First-principles data

compound, symmetry, case, experiment, functional, remark, result
AlInN2, P3m1, (0001)-plane biaxial strain: +1%, -, MACE-MPA-0 (machine-learned potential), -, atomic volume 13 Å3/atom
ReCl6 (rhenium hexachloride), R-3, under 2 GPa pressure, -, r2SCAN+rVV10, -, atomic volume 22 Å3/atom
AlSb, F-43m, -1% uniaxial strain along [111], "unstrained AlSb (zincblende, F-43m): smallest direct gap = 2.3 eV (0 K, at zone centre)", hybrid DFT (HSE06), -, calculated minimum vertical band gap 2.313 eV
wurtzite GaAs, P63mc, -, "GaAs (F-43m): shear modulus = 48.7 GPa, Young's modulus = 116 GPa", PET-OMat-S (machine-learned potential), -, Hill shear modulus 37.88 GPa; isotropic Young's modulus in the Voigt–Reuss–Hill (VRH) scheme 93.27 GPa; energy difference ΔE with respect to the zincblende phase 3.94 meV atom⁻¹
Ge5Si7, P3m1, -, -, DFT (PBE), -, calculated VBM–CBM gap 0.2 eV
CsCdF3 (cesium cadmium fluoride), Pm-3m, -, -, DFT (PBE), doubtful; without LO-TO splitting, ω_max(Γ) 341 1/cm
NbO8Ta3, Cm, -, -, DFT (PBEsol), -, atomic volume 13 Å3/atom
Mo2SeTe3, P3m1, "+2% uniaxial strain along [11-20], other dimensions held", -, PET-MAD-S 1.6+D3(BJ) (machine-learned potential), -, elastic strain energy 4.177 meV atom⁻¹; uniaxial normal stress (compression negative) 2.713 GPa
Ga2B3N4P, Imm2, -, -, DFT (PBEsol), -, calculated VBM–CBM gap 0.9 eV
C6Si5Zr, P31m, -, -, DFT (PBE), -, direction-averaged hole mass mh (harmonic mean) 1.100 m₀; Hill shear modulus 124.7 GPa; isotropic Young's modulus in the Voigt–Reuss–Hill (VRH) scheme 308.9 GPa; c11 373.7 GPa; c12 136.6 GPa
wurtzite GeSi, -, -, -, DFT (PBE), -, structural energy difference relative to the I-4m2 form -270.7 meV atom⁻¹
CaMgS2, P4/mmm, -, -, PET-MAD-S 1.6 (machine-learned potential), -, atomic volume 21 Å3/atom
AlN (aluminum nitride), P-6m2, -, "AlN (hexagonal): band gap = 6.2 eV (300 K, direct)", DFT (PBEsol), doubtful: the gap is so narrow that the bands may be crossed or inverted, calculated VBM–CBM gap 0.1 eV
CLaLuO, R3m, uniaxial strain ε = +1.5% along [0001], -, SevenNet-0 (machine-learned potential), -, elastic strain energy 1.284 meV atom⁻¹; uniaxial normal stress (compression negative) 1.578 GPa
MoS3SeW, Cm, (100)-plane biaxial strain: -3%, -, GFN1-xTB (tight binding), doubtful: it relaxed to a cell whose proportions differ from the given one's by over 8%, direction-averaged hole mass mh (harmonic mean) 1.022 m₀; elastic strain energy 21.39 meV atom⁻¹; average in-plane stress (tensile positive) -6.868 GPa
Fe3Ge8Mn, C222, -, -, DFT-LDA, -, formation enthalpy -0.2 eV per atom
BCr2Hf4N, P-3m1, -, -, DFT (PBEsol), doubtful: it includes the strain energy of another functional's geometry, formation enthalpy -0.3 eV per atom
CdLi2Sb2Sr, Pmc21, -, -, DFT (PBEsol), -, transverse wave speed cT in a polycrystalline solid 1.641 km/s; Debye temperature from elastic constants 186.1 K
CdI2-type hafnium disulfide, -, "ε_biax = +1.6% in the (0001) plane, all other strains zero", -, PET-OMat-S+D3(BJ) (machine-learned potential), -, elastic strain energy 5.789 meV atom⁻¹; average in-plane stress (tensile positive) 2.657 GPa
S4SbTa, Cm, under 3 GPa pressure, -, DFT-LDA, -, "near-Fermi-level density of states (DOS, window half-width ≈ 0.2 eV) 0.295 states/eV per atom"
AgLi2Sn, F-43m, -, volume = 17.58 Å³/atom (diffraction), MACE-MPA-0 (machine-learned potential), -, atomic volume 18 Å3/atom
CoIr2Ru, C2/m, "ε_biax = +1.6% in the (001) plane, all other strains zero", -, WC, -, total magnetic moment per atom 0.4 Bohr magnetons per atom
MoS4Se4W3, P-6m2, -, -, PBE+D3(BJ), -, formation enthalpy -0.8 eV per atom
Ba2BeO3, Cmce, -, -, MACE-MPA-0 (machine-learned potential), -, atomic volume 16 Å3/atom